Compound; Space group; Case; Theory; Remark; Result; measured
gold; Im-3m; -; LAK; -; "density of electronic states g(E) within roughly 0.2 eV on either side of the Fermi level 0.270 states/eV per atom; average Fermi velocity 14.90 10⁵ m/s"; -
ZrCoGe2Si2; R3m; at the lattice parameters of TiCoGe2Si2; GGA-PBE; -; density of electronic states g(E) within roughly 0.2 eV on either side of the Fermi level 0.278 states/eV per atom; -
MnP-type PdSi; Pnma; -; SCAN; -; density of electronic states g(E) within roughly 0.2 eV on either side of the Fermi level 0.269 states/eV per atom; -
Li2AgAl; F-43m; at the lattice parameters of Li2AgSn; LDA; -; "density of electronic states g(E) within roughly 0.2 eV on either side of the Fermi level 0.351 states/eV per atom; average Fermi velocity 9.470 10⁵ m/s"; -
ordered Zr0.5Ti0.5Si; P2/m; at the lattice parameters of ZrTiGe2; GGA-PBEsol; -; "density of electronic states g(E) within roughly 0.2 eV on either side of the Fermi level 0.610 states/eV per atom; intraband plasma frequency ω_p (isotropic average) 3.810 eV; ⟨ρλ⟩ (orientational average) 15.06 10⁻¹⁶ Ω m²"; -
hafnium nitride; P6_3/mmc; -3% (0001) biaxial strain, out-of-plane dimension fixed; GGA-PBEsol; -; density of electronic states g(E) within roughly 0.2 eV on either side of the Fermi level 0.268 states/eV per atom; -
α-tantalum hemicarbide; -; -; LDA; doubtful: the k-mesh, or the interpolation on it, may be too coarse; "density of electronic states g(E) within roughly 0.2 eV on either side of the Fermi level 0.233 states/eV per atom; average Fermi velocity 3.963 10⁵ m/s"; -
rock-salt zirconium nitride; Fm-3m; -; GGA-PBEsol; -; "density of electronic states g(E) within roughly 0.2 eV on either side of the Fermi level 0.324 states/eV per atom; average Fermi velocity 10.42 10⁵ m/s; Voigt–Reuss–Hill shear modulus 157.8 GPa; Young's modulus (Voigt–Reuss–Hill average) 396.3 GPa; c11 584.0 GPa; c12 114.1 GPa"; shear modulus 153 GPa (rock salt, average shear modulus), Young's modulus 510 GPa (fcc), C11 471 GPa (295 K, neutron scattering), C12 88 GPa (295 K, neutron scattering)
CuGaAl; Fmmm; -; LDA; -; density of electronic states g(E) within roughly 0.2 eV on either side of the Fermi level 0.328 states/eV per atom; -
NbPtS4; P2/m; -; GGA-PBE; -; density of electronic states g(E) within roughly 0.2 eV on either side of the Fermi level 0.586 states/eV per atom; -
Ge5Si2C3; Cm; pressurized to 8 GPa; r²SCAN; -; density of electronic states g(E) within roughly 0.2 eV on either side of the Fermi level 0.213 states/eV per atom; -
TiCoGe; P-62m; -0.75% biaxial strain in the (0001) plane; GGA-PBE; doubtful: the average over energy may be far from the value at the Fermi level itself, and can even change the other way; "density of electronic states g(E) within roughly 0.2 eV on either side of the Fermi level 0.789 states/eV per atom; spin polarisation near the Fermi level 9.43 %"; -
ZrTiWSi6; P2; -1.5% biaxial strain parallel to (001); GGA-PBEsol; -; "density of electronic states g(E) within roughly 0.2 eV on either side of the Fermi level 0.246 states/eV per atom; energy difference ΔE with respect to the unstrained lattice 9.120 meV per atom; ⟨σ_∥⟩ (tension positive) -6.891 GPa"; -
Ti2PtNiSi4; Pm; +0.5% biaxial strain in the (001) plane; GGA-PBEsol; -; density of electronic states g(E) within roughly 0.2 eV on either side of the Fermi level 0.305 states/eV per atom; -
ordered Hf0.5Ti0.5B; Pmc2_1; -4.5% biaxial strain parallel to (001); GGA-PBEsol; -; "density of electronic states g(E) within roughly 0.2 eV on either side of the Fermi level 0.494 states/eV per atom; energy difference ΔE with respect to the unstrained lattice 75.34 meV per atom; ⟨σ_∥⟩ (tension positive) -24.64 GPa"; -
SnSeTe; P3m1; -; rev-vdW-DF2; -; "density of electronic states g(E) within roughly 0.2 eV on either side of the Fermi level 0.554 states/eV per atom; average Fermi velocity 7.237 10⁵ m/s"; -
Ta2NbMo2C5; I4/mmm; -2% biaxial strain parallel to (001); GGA-PBE; -; "density of electronic states g(E) within roughly 0.2 eV on either side of the Fermi level 0.361 states/eV per atom; energy difference ΔE with respect to the unstrained lattice 23.70 meV per atom; ⟨σ_∥⟩ (tension positive) -17.98 GPa"; -
VMnP; P4/nmm; -; AM05; -; "density of electronic states g(E) within roughly 0.2 eV on either side of the Fermi level 0.818 states/eV per atom; spin polarisation near the Fermi level -27.94 %; maximum local spin moment 1.436 μ_B"; -
PtSn4; Ccce; -1.2% biaxial strain in the (001) plane; LDA; -; "density of electronic states g(E) within roughly 0.2 eV on either side of the Fermi level 0.312 states/eV per atom; energy difference ΔE with respect to the unstrained lattice 3.680 meV per atom; ⟨σ_∥⟩ (tension positive) -1.814 GPa"; -
PdCoOSe; R3m; -1.5% uniaxial strain along [0001]; GGA-PBEsol; -; "density of electronic states g(E) within roughly 0.2 eV on either side of the Fermi level 0.641 states/eV per atom; average Fermi velocity 2.127 10⁵ m/s; energy difference ΔE with respect to the unstrained lattice 2.577 meV per atom; uniaxial normal stress (compression negative) -4.411 GPa"; -
AgF2; Fm-3m; -; PBE+D3(BJ); -; "density of electronic states g(E) within roughly 0.2 eV on either side of the Fermi level 2.025 states/eV per atom; average Fermi velocity 1.051 10⁵ m/s; E − E(Pbca) 154.7 meV per atom"; -
RuIr; P-6m2; -1.2% biaxial strain in the (0001) plane; GGA-PBEsol; -; "density of electronic states g(E) within roughly 0.2 eV on either side of the Fermi level 0.914 states/eV per atom; average Fermi velocity 5.389 10⁵ m/s; ⟨σ_∥⟩ (tension positive) -9.490 GPa"; -
MnFeSb; P-62m; at the lattice parameters of MnFeAs; r²SCAN; -; "density of electronic states g(E) within roughly 0.2 eV on either side of the Fermi level 0.295 states/eV per atom; spin polarisation near the Fermi level 7.29 %; maximum local spin moment 3.199 μ_B"; -
L12 FePd3; Pm-3m; +0.8% biaxial strain in the (110) plane; GGA-PBE; -; "density of electronic states g(E) within roughly 0.2 eV on either side of the Fermi level 0.849 states/eV per atom; average Fermi velocity 3.075 10⁵ m/s; spin polarisation near the Fermi level -46.79 %; maximum local spin moment 3.312 μ_B; energy difference ΔE with respect to the unstrained lattice 2.093 meV per atom; ⟨σ_∥⟩ (tension positive) 2.322 GPa"; unstrained FePd3 (Cu3Au type, Pm-3m): ordered moment 3.1 μB (for Fe, atomically ordered, neutron diffraction)
bct tin; I4/mmm; -; revPBE; -; "density of electronic states g(E) within roughly 0.2 eV on either side of the Fermi level 0.580 states/eV per atom; average Fermi velocity 14.40 10⁵ m/s; Voigt–Reuss–Hill shear modulus 10.29 GPa; Young's modulus (Voigt–Reuss–Hill average) 28.66 GPa; c11 49.01 GPa; c12 41.04 GPa"; "Sn (I41/amd): shear modulus 19 GPa (single crystal); Sn (body-centred tetragonal, I41/amd): Young's modulus 55 GPa"
D022 MoAl3; -; -; GGA-PBEsol; -; "density of electronic states g(E) within roughly 0.2 eV on either side of the Fermi level 0.777 states/eV per atom; average Fermi velocity 3.032 10⁵ m/s; c11 166.6 GPa; c12 187.6 GPa; c13 84.19 GPa; c33 268.7 GPa"; -
TaMoS2Te2; P3m1; -; LDA; -; density of electronic states g(E) within roughly 0.2 eV on either side of the Fermi level 0.625 states/eV per atom; -
Hg2PI; P3m1; -; r²SCAN; -; density of electronic states g(E) within roughly 0.2 eV on either side of the Fermi level 0.038 states/eV per atom; -
Cu6Ir3Pt; P-6m2; -; GGA-PBEsol; -; density of electronic states g(E) within roughly 0.2 eV on either side of the Fermi level 0.941 states/eV per atom; -
SrNbPS6; P312; -; RPBE; doubtful; density of electronic states g(E) within roughly 0.2 eV on either side of the Fermi level 0.108 states/eV per atom; -
germanium; -; two-dimensional structure; GGA-PBEsol; -; density of electronic states g(E) within roughly 0.2 eV on either side of the Fermi level 0.144 states/eV per atom; -
TaRu; P4/mmm; -2% biaxial strain in the (001) plane; GGA-PBEsol; -; "density of electronic states g(E) within roughly 0.2 eV on either side of the Fermi level 1.002 states/eV per atom; average Fermi velocity 5.104 10⁵ m/s"; -